Simulation summary

- BaSb3 in P21/c: r²SCAN onset of strong absorption (10 per μm) 1.152 eV, reflectance at 589 nm 46.96 %, refractive index at 589 nm 3.816, extinction coefficient at 589 nm 2.363, refractive index at 193 nm 0.916, extinction coefficient at 193 nm 1.893
- TaV2Ge2 in P4/mbm, +1% axial strain in the [100] direction: r²SCAN density of states within about 0.2 eV of the Fermi level 0.673 states/eV per atom, energy relative to the unstrained cell -1.886 meV/atom, uniaxial stress, positive in tension -1.133 GPa
- TePCl in P3m1: MACE-MPA-0+D3(BJ) (machine-learned potential) (remark: without LO-TO splitting) highest zone-center phonon frequency 294 cm⁻¹
- CSe2 in P42/mnm: rev-vdW-DF2 (remark: doubtful: it relaxed to a cell whose proportions differ from the given one's by over 8%) hole mass (harmonic mean over directions) 1.552 m_e
- PtS2 in R-3m, under 8 GPa pressure: GW (G0W0 from r²SCAN) theoretical smallest direct gap 1.728 eV
- VGe2 in I4/mmm: PBEsol bulk modulus 149 GPa
- K2Li2SrP2 in R-3m, -3% biaxial strain in the (0001) plane: LDA theoretical band gap 0.00 eV
- Mg2PN3 in Cmc21, -0.75% axial strain in the [001] direction: RS-DDH theoretical band gap 5.77 eV [expt.: unstrained Mg2PN3 (Cmc21): band gap = 5.0 eV (powder, diffuse reflectance)]
- La2CoLiC in P4/mmm: MACE-MPA-0 (machine-learned potential) lowest optical phonon at the zone centre (negative if imaginary) 25.79 cm⁻¹
- ScAlSi2 in P-3m1: HSE06 volume 17.7 Å³ per atom
- La2Ni4CoSi3 in P-4m2: r²SCAN volume 16.0 Å³ per atom
- Re5In in Cmmm: PBEsol volume 15.3 Å³ per atom
- C6H6AlIO2 in P-1: AK13 (remark: doubtful) hole mass (harmonic mean over directions) 5.777 m_e
- NaRhS2 in P-3m1: revTPSS hole mass (harmonic mean over directions) 1.358 m_e
- CoCu2Pt2Pd4 in Imm2: EAM (force field) bulk modulus 205 GPa
- CH8N4O4S in P-1, under 1 GPa pressure: HSE06+D3(BJ) theoretical band gap 7.02 eV
- Fe7AlN2 in P4/mmm: PET-OMat-S (machine-learned potential) shear modulus (Hill average) 59.91 GPa, Young's modulus (Hill average) 157.0 GPa, elastic constant C11 237.3 GPa, elastic constant C12 72.39 GPa, elastic constant C13 87.50 GPa, elastic constant C33 278.0 GPa
- LaH2Br in R-3m, +2.25% [11-20]/[0001] shear strain: HSE06+D3 theoretical smallest direct gap 3.546 eV, energy relative to the unstrained cell 0.145 meV/atom, shear stress 0.109 GPa
- InGaAl6As8 in Cm: HSE06 theoretical band gap 1.92 eV
- La3In2Ga in P-3m1: r²SCAN+rVV10 volume 29.1 Å³ per atom
- gamma-MnS, under 2 GPa pressure: BLYP (remark: not the ground state) density of states within about 0.2 eV of the Fermi level 0.282 states/eV per atom, mean Fermi velocity 1.272 10⁵ m/s, spin polarisation near the Fermi level -67.66 %, largest spin moment on one atom 4.215 μB [expt.: MnS (wurtzite, P63mc) at ambient pressure: ordered moment = 5 μB (for Mn)]
- C10H20MgO12 in P-1, under 1 GPa pressure: HSE06+D3(BJ) theoretical band gap 4.21 eV
- In3Ga3AsN5 in Pm: GFN1-xTB (tight binding) shear modulus (Hill average) 21.94 GPa, Young's modulus (Hill average) 59.60 GPa, Poisson's ratio (Hill average) 0.358, longitudinal speed of sound in a polycrystal 4.163 km/s, transverse speed of sound in a polycrystal 1.957 km/s, elastic Debye temperature 255.7 K
- MnTeS2 in R-3m, +2% (0001) biaxial strain: LDA net magnetic moment 0.49 μB per atom